DFT results

C49 hafnium digermanide; MACE-MPA-0 (machine-learned potential); volume 17.8 Å^3/atom [experiment: volume = 18.03 Å³/atom (diffraction)]
BaMgTe2 in R-3m; PBEsol (remark: without LO-TO splitting); highest optical phonon frequency at Γ 203 cm-1
GaPSiTe in P3m1; PET-OMat-S+D3(BJ) (machine-learned potential); elastic stiffness coefficient c44 22.48 GPa; VRH Poisson's ratio 0.204
VTiSiC3 in P3m1, at 1.5 GPa; PBEsol (remark: without LO-TO splitting); highest optical phonon frequency at Γ 789 cm-1
Ru2Ti2CN in Pm; LDA; formation energy from the elements -0.67 eV per atom
In2Ga2AsBi3 in Pmm2; r2SCAN; formation energy from the elements -0.09 eV per atom
Sr4Mn4SnGe3 in I4mm; r2SCAN (remark: not the ground state; doubtful); bulk modulus K 43 GPa
NbVN2 in Pmc21; PBEsol; lowest optical phonon frequency at Γ (imaginary shown as negative) 245.0 cm-1
BaMg4Ga2Sn in P4/mmm; PET-OMAD-S (machine-learned potential) (remark: without LO-TO splitting); highest optical phonon frequency at Γ 228 cm-1
Ga4AlP5 in R3m; PBEsol; calculated bandgap energy 1.44 eV
Ti5Pd in Cmmm, +3% uniaxial strain along [100]; MACE-MPA-0 (machine-learned potential); E(ε) − E(0) 3.738 meV per atom; σ_uniaxial (tensile > 0) 2.517 GPa
LaRh2AsP in I4mm; SCAN; volume 18.3 Å^3/atom